Calculated properties

Compound  Space group  System  Method  Remark  Highest Γ-point phonon frequency [cm^-1]  lab value
AlScN₂  R3̄m  +1% strain applied along the [112̄0] axis  DFT (PBEsol)  without LO-TO splitting  677  -
hcp Ag  P6₃/mmc  (0001) biaxial strain, ε = -3.6%  GFN1-xTB (tight binding)  without LO-TO splitting  146  -
Zn₄PbSeTe₄  R3m  -  MACE-MPA-0 (machine-learned potential)  without LO-TO splitting  184  -
MgI₂  R3̄m  -  PET-OMat-S+D3(BJ) (machine-learned potential)  without LO-TO splitting  268  -
cubic perovskite TiSrO₃  -  +2% strain applied along the [001] axis  r²SCAN+D3(BJ)  without LO-TO splitting  543  unstrained TiSrO3 (cubic perovskite, Pm-3m): highest zone-centre phonon = 546.1 cm⁻¹ (single crystal, 300 K, FTIR reflectivity)
alpha-Co  P6₃/mmc  -  r2SCAN meta-GGA  without LO-TO splitting  120  -
cubic AlAs  -  -  PET-OMat-S (machine-learned potential)  without LO-TO splitting  347  highest zone-centre phonon = 363 cm⁻¹ (zinc blende, Raman)
RuCuAl4  P4/nmm  +2% biaxial strain in the (001) plane, other dimensions held  DFT (PBE)  without LO-TO splitting  312  -
CrInNa₂O₄  C2/m  -  DFT (PBE)  without LO-TO splitting  504  -
alpha-Sn  Fd3̄m  at p = 1.5 GPa  GFN1-xTB (tight binding)  without LO-TO splitting  220  Sn (alpha (diamond cubic), Fd-3m): highest zone-centre phonon = 196.7 cm⁻¹ (film, 300 K, Raman mapping)
SnMgN₂  R3m  lattice parameters set to MgGeN₂ values  PBE+D3  without LO-TO splitting  746  -
cubic CdF₂  -  (111) biaxial strain, ε = +2.4%  DFT (PBE)  without LO-TO splitting  284  unstrained CdF2 (Fm-3m): highest zone-centre phonon = 315 cm⁻¹ (300 K, Raman scattering)
SnSiO4  Cmmm  +6.75% shear strain between [100] and [010]  PET-OMat-S (machine-learned potential)  without LO-TO splitting  790  -
Co₆Ge₂Si  P6̄  -  PET-OMat-S (machine-learned potential)  without LO-TO splitting  374  -
PtHfS₄  P2/m  -  vdW-DF-C09  without LO-TO splitting  351  -
In₃BAs₄  Pm  -  PET-OMat-S (machine-learned potential)  without LO-TO splitting  556  -